TaIrSi (F-43m, #216), -0.75% biaxial strain parallel to (001) by PBEsol (remark: without LO-TO splitting) → highest zone-center phonon frequency 296 cm-1
Sr4Ti3O10 (I4/mmm, #139), +1.6% biaxial strain parallel to (110) by r2SCAN (remark: without LO-TO splitting) → highest zone-center phonon frequency 696 cm-1
Cs2BaCl2Br2 (I4/mmm, #139) by SevenNet-0 (machine-learned potential) (remark: without LO-TO splitting) → highest zone-center phonon frequency 203 cm-1
NbRhCu4 (F-43m, #216) by HSE12 (remark: without LO-TO splitting) → highest zone-center phonon frequency 380 cm-1
Y3PdGa2 (P4/mmm) by PET-OMat-S (machine-learned potential) (remark: without LO-TO splitting) → highest zone-center phonon frequency 165 cm-1
Be2CuScTe4 (I-42m, #121) by PBEsol (remark: without LO-TO splitting) → highest zone-center phonon frequency 459 cm-1
Au2Cu3 (I4/mmm, #139) by SevenNet-0 (machine-learned potential) (remark: without LO-TO splitting) → highest zone-center phonon frequency 176 cm-1
ordered Ga0.4Al0.6P (I-4m2, #119), 3 GPa by LDA (remark: without LO-TO splitting) → highest zone-center phonon frequency 491 cm-1
InScGe2O7 (C2, #5), lattice fixed to that of YScGe2O7 by r2SCAN (remark: without LO-TO splitting) → highest zone-center phonon frequency 982 cm-1
Ca2Co3Au (R-3m, #166) by CHGNet 0.3.0 (machine-learned potential) (remark: without LO-TO splitting) → highest zone-center phonon frequency 213 cm-1
Ag3PS4 (silver thiophosphate) (P-43m, #215), +1.5% biaxial strain parallel to (111) by PBEsol (remark: without LO-TO splitting) → highest zone-center phonon frequency 459 cm-1
rhombohedral tungsten disulfide by GFN1-xTB (tight binding) (remark: doubtful: it relaxed to a cell whose proportions differ from the given one's by over 8%; without LO-TO splitting) → highest zone-center phonon frequency 445 cm-1; vs lab value: WS2 (P63/mmc): highest zone-centre phonon 438.3 cm⁻¹ (powder, 300 K, infrared reflectance)
W3Rh2Pt (P4/mmm) by PBEsol (remark: without LO-TO splitting) → highest zone-center phonon frequency 204 cm-1
wurtzite zinc oxide, ε_[1-100] = +0.5%, uniaxial by HISS (remark: without LO-TO splitting) → highest zone-center phonon frequency 575 cm-1; vs lab value: unstrained ZnO (P63mc): highest zone-centre phonon 551.7 cm⁻¹ (single crystal, 10 K, inelastic neutron scattering)
Al5N2P3 (R3m, #160) by r2SCAN (remark: without LO-TO splitting) → highest zone-center phonon frequency 748 cm-1
TaF4 (tantalum tetrafluoride) (I4/mmm, #139) by r2SCAN+D3(BJ) (remark: without LO-TO splitting) → highest zone-center phonon frequency 646 cm-1